{"compound": "CaPbTi2O6", "space_group": "Amm2", "method": "DFT (PBE)", "E_form [eV per atom]": -2.7}
{"compound": "scandium cobalt carbide (Sc3CoC4)", "space_group": "Immm, no. 71", "system": "uniaxially strained by -3% along [100]", "measured": "unstrained Sc3CoC4 (Immm): volume = 11.11 Å³/atom (293 K, diffraction)", "method": "PET-OMat-S (machine-learned potential)", "atomic volume [Å^3/atom]": 11}
{"compound": "SnNbS2Se2", "space_group": "P3m1, no. 156", "method": "MACE-MPA-0 (machine-learned potential)", "remark": "doubtful: it includes the strain energy of another functional's geometry", "E_form [eV per atom]": -0.5}
{"compound": "chalcopyrite zinc tin diphosphide", "space_group": "I-42d, no. 122", "system": "ε_biax = +2.4% in the (100) plane", "method": "DFT (PBEsol)", "electron effective mass m* [m₀]": 0.06}